We ran MS-B86bl on tetragonal Ga5PtU [P4/mmm] (remark: not the ground state; doubtful) and found that its spin polarisation near the Fermi level is 42.39 % and its largest spin moment on one atom is 0.894 μB. In experiments on Ga5PtU (P4/mmm), the ordered moment is 0.25 μB (tetragonal, for U). When an Ir-on-Mg substitution in güggenite (Cu2MgO3) (substituted fraction x = 1/8) is calculated with r2SCAN+D3(BJ)-ATM, the spin polarisation near the Fermi level is -7.47 % and the largest spin moment on one atom is 0.563 μB. When a Ga-on-Co substitution (site 1 of 3) in triclinic Al6Co3RhRu2 [P1] (substituted fraction x = 1/9) is calculated with r2SCAN (remark: doubtful), the spin polarisation near the Fermi level is 5.59 %, the net spin moment of the cell is 1.495 μB and the largest spin moment on one atom is 0.900 μB. We ran HSE06 on a neutral Co antisite on the Cu site in cubic CoCuScSn [F-43m] (simulation box of 32 atoms) and found that its spin polarisation near the Fermi level is -28.03 %, its net spin moment of the cell is 14.74 μB and its largest spin moment on one atom is 1.885 μB. When a (0001) film of MnPt2Ni9 (about 12 Å thick ({111} on the underlying cubic axes), with Pd for the outermost Ni) is calculated with r2SCAN, the spin polarisation near the Fermi level is -56.49 % and the largest spin moment on one atom is 3.942 μB. We ran HISS on a Mg-on-Si substitution in hexagonal Co3Si [P6_3/mmc] (substituted fraction x = 1/6) and found that its spin polarisation near the Fermi level is 19.93 %, its net spin moment of the cell is 30.53 μB and its largest spin moment on one atom is 1.840 μB. We ran LDA on an Ir-on-Rh substitution in cubic Co2Rh [Fd-3m] (substituted fraction x = 1/8) (remark: doubtful: the average over energy may be far from the value at the Fermi level itself, and can even change the other way) and found that its spin polarisation near the Fermi level is -46.31 %. When Sb substituting for Ge in Heusler FeCo2Ge [Fm-3m] (1 in 8) is calculated with r2SCAN+rVV10 (remark: doubtful), the spin polarisation near the Fermi level is -11.64 %. We ran MGGAC on a Mo-on-Fe substitution (site 1 of 2) in CaTi2O4-type Fe3O4 (substituted fraction x = 1/18) (remark: not the ground state) and found that its spin polarisation near the Fermi level is -94.56 %, its net spin moment of the cell is 78 μB and its largest spin moment on one atom is 4.093 μB. When a slab model of the (10-10) surface of Ca2Cu3 (thickness ≈ 11 Å, Eu substituted for the outermost Ca) is calculated with r2SCAN, the spin polarisation near the Fermi level is -7.76 % and the largest spin moment on one atom is 7.004 μB. When Ti substituting for Y (site 2 of 3) in Y5Ge2O12 [C2/m] (1 in 10) is calculated with r2SCAN, the spin polarisation near the Fermi level is -19.69 % and the largest spin moment on one atom is 0.100 μB. We ran SOGGA on cubic AlCoFe2 [F-43m] (remark: doubtful: the average over energy may be far from the value at the Fermi level itself, and can even change the other way) and found that its spin polarisation near the Fermi level is -12.55 %.